Measurements on Pd (Fm-3m) find a volume of 14.75 Å³/atom (diffraction). With PBE, we obtain for Pd [Fm-3m] an atomic volume of 15.3 Å³ per atom.